DFT results

Pb2CGe [P3m1] | DFT (PBEsol) (remark: without LO-TO splitting) | highest-frequency Γ mode without LO–TO splitting: 472 cm^-1
Ti3Mn3Sn2 [P-6m2] | DFT (PBE) | magnetic moment per atom: 0.45 μ_B/atom
potassium lithium tantalum oxide (KLiTa₂O₆) [Cmmm] | DFT (PBEsol) (remark: doubtful) | hole effective mass (harmonic mean over directions): 1.530 mₑ
CsCl-type FeTi, under 4 GPa | DFT (PBE) (remark: doubtful) | electronic density of states near the Fermi level (within about 0.2 eV): 0.276 states/eV per atom
NiMo [P-6m2] | SevenNet-0 (machine-learned potential) (remark: doubtful: the cell is unstable against strain in DFT) | B0: 233 GPa
Mn-Co-Pd compound MnCoPd [P3m1] | DFT (PBE) | magnetic moment per atom: 1.89 μ_B/atom
magnesium vanadium oxide (MgV₂O₆) [Fm-3m] | r2SCAN meta-GGA | mean atomic volume: 11.0 Å^3/atom [experiment: MgV2O6 (C2/m): volume 11.28 Å³/atom (diffraction)]
W₂O₃Se₃ [Cmm2] | DFT (PBEsol) | enthalpy of formation: -0.95 eV per atom
Ga2Sb2SeS2Te3, sheet | DFT (PBE) | mean nearest-neighbour distance: 2.679 angstrom | thickness t measured between outermost atomic centres: 7.281 angstrom | lattice parameter a: 3.904 angstrom | lattice constant b: 6.995 angstrom | average distance from the Ga site to its 6 nearest neighbors: 2.793 angstrom
InGaO3 [R-3], -0.8% uniaxial strain along [0001] | HSE06+D3(BJ) | computed lowest direct bandgap: 3.642 eV [experiment: unstrained InGaO3 (β-Ga2O3 type, C2/m): band gap 3.3 eV (approximate)]
TiTa3NbC5 [Imm2] | DFT (PBE) | mean atomic volume: 11.0 Å^3/atom
barium ruthenium tin oxide (Ba₂RuSnO₆) [P4/mmm] | DFT (PBEsol) (remark: doubtful: it includes the strain energy of another functional's geometry) | enthalpy of formation: -2.21 eV per atom
HfTiO4 [I-4m2], at 10 GPa | DFT (PBEsol) | volume change: -4.834 %
CaBaNI [Pmm2] | PET-OMAD-S (machine-learned potential) | mean atomic volume: 32.7 Å^3/atom
molybdenum vanadium sulfide (MoVS₄) [P-6m2] | r2SCAN meta-GGA | magnetic moment per atom: 0.16 μ_B/atom
SnGeO4 [I-4m2], +1.2% uniaxial strain along [001] | HSE06@PBE | computed lowest direct bandgap: 3.102 eV
Ga2PAs [P3m1] | GFN1-xTB (tight binding) | mean atomic volume: 23.2 Å^3/atom
Bi-Pd compound BiPd [Cmc2₁], +0.5% biaxial strain parallel to (001) | DFT (PBE) (remark: doubtful) | ΔE vs. the undeformed cell: 0.327 meV/atom
thallium iodide (TlI), freestanding sheet, isotropic in-plane strain of +0.5% | DFT (PBE) | hole effective mass (harmonic mean over directions): 0.358 mₑ | ΔE vs. the undeformed cell: 0.246 meV/atom | mean normal membrane stress (tension positive): 0.129 N/m
ZnCoAsCl [Cm] | PBE+D3(BJ) (remark: not the ground state) | mean atomic volume: 21.2 Å^3/atom
Hf2ZrSnO8 [R3m] | r2SCAN meta-GGA | hole effective mass (harmonic mean over directions): 0.906 mₑ
Cd2SnZnO4 [Pmm2], -0.5% uniaxial strain along [001] | HSE06@PBE | computed bandgap energy: 1.39 eV
gray Se | PBE+SOC (remark: without LO-TO splitting) | highest-frequency Γ mode without LO–TO splitting: 230 cm^-1 [experiment: highest zone-centre phonon 29.5 meV (trigonal, A1 mode, Raman)]
rhombohedral Sb [R-3m], under 6 GPa | DFT (PBE) | mean atomic volume: 28.1 Å^3/atom [experiment: Sb (R-3m) at ambient pressure: volume 29.99 Å³/atom (78 K, diffraction)]